Yb2O3 (Ia-3): theory against experiment

Bulk modulus: calculated: r²SCAN 156 GPa | experiment: 144.37 GPa (Mn2O3 type, polycrystal, 298 K, adiabatic, resonance); 155 GPa (polycrystal, compiled measured moduli); 143.5 GPa (Mn2O3 type, polycrystal, 298 K, isothermal, resonance)
Young's modulus: calculated: r²SCAN 180 GPa | experiment: 188 GPa (polycrystal, 293 K, zero porosity); 199 GPa (polycrystal, compiled measured moduli); 190 GPa (ceramic)
Longitudinal speed of sound: calculated: r²SCAN 5.16 km/s | experiment: 5.098 km/s (Mn2O3 type, polycrystal, 298 K, resonance)
Shear modulus: calculated: r²SCAN 69 GPa | experiment: 76 GPa (cubic); 72.89 GPa (Mn2O3 type, polycrystal, 298 K, resonance)
Volume: calculated: r²SCAN 14.09 Å³/atom | experiment: 14.18 Å³/atom (diffraction)
Transverse speed of sound: calculated: r²SCAN 2.73 km/s | experiment: 2.801 km/s (Mn2O3 type, polycrystal, 298 K, resonance)
Poisson's ratio: calculated: r²SCAN 0.31 | experiment: 0.28 (cubic); 0.284 (Mn2O3 type, polycrystal, 298 K, resonance)
Band gap: calculated: HSE06 4.61 eV; r²SCAN 0.61 eV | experiment: 4.8 eV; 4.9 eV (optical gap, at an unstated temperature, by optical measurements); 5.2 eV
Formation energy: calculated: r²SCAN -3.469 eV/atom | experiment: -1814 kJ/mol, or -3.7612 eV/atom (formation enthalpy, C-type (bcc), 298.15 K); -1815 kJ/mol, or -3.762 eV/atom (formation enthalpy, cubic); -433.7 kcal/mol, or -3.761 eV/atom (formation enthalpy, body-centred cubic, 298 K); -436 kcal/mol, or -3.78 eV/atom (formation enthalpy)
Density: calculated: r²SCAN 9.29 g/cm³ | experiment: 9.2 g/cm³ (specific gravity)